DFT results

- Ge6 Ir7 Sc4 [Im-3m]: r²SCAN total magnetic moment per atom 0.00 μ_B/atom
- Ga4 Ge1 Sb2 Se1 [I-42m], temperature: 300, carriers: holes, doping: 19: strained cells' stresses (r2SCAN+rVV10) longitudinal elastic constant cl (input to AMSET) 104 GPa
- Mn3O4 [I41/amd]: Slack's formula on r2SCAN+U's elastic constants lattice thermal conductivity at 300 K from the Slack model 3.09 W/(m·K) [experimental value: thermal conductivity 7.23 W/(m K) (ceramic, 310.9 K, bulk density 4.21 g/cm3, not fully dense)]
- Mg1 P2 Sn1 [I-42d]: G0W0@r2SCAN G₀W₀ onset energy for fast impact ionization by hot electrons 5.19 eV, calculated G0W0 quasiparticle gap used in the ionisation rate calculation 2.32 eV, electron lifetime τ(Ec + 15 eV) from G_0W_0 0.45 fs
- ordered Hf0.25Ti0.75C(201) [Cmmm]: r²SCAN vacuum work function 4.43 eV
- Sc2Ti2N3 [C2/m], (001) surface: r²SCAN surface energy 2.18 J/m^2
- MgHf2O5 [Cmcm]: HSE calculated minimum vertical gap between the valence and conduction bands 6.45 eV
- Ag1 In5 S4 Se4 [P-42m]: TASK calculated TASK band gap indirectness (E_dir − Eg) 0.19 eV
- Ag2 Hg1 Se4 Si1 [I-42m]: an optimally tuned hybrid (PBE-based, with a spin-orbit correction) calculated band gap indirectness (E_dir − Eg) from the optimally tuned hybrid 0.00 eV
- B2 Co2 La1(105) [I4/mmm], spin-paired calculation: r²SCAN vacuum work function 2.92 eV
- chalcopyrite cadmium tin phosphide [I-42d]: a fit to the RPA's screening (on r2SCAN's bands) range-separation parameter μ 1.20 Å⁻¹
- Cu2 Ni1 Zn1 [P4/mmm]: first-order quasi-harmonic phonons in HSE06 (with r2SCAN's k-mesh correction) HSE06 equilibrium volume at 300 K with phonon contributions 12.07 Å^3/atom, degree of cancellation of the positive part of the thermal expansion by negative-γ phonon modes at 300 K with the HSE06 hybrid functional 0.00 % [experimental value: volume 12.01 Å³/atom (diffraction)]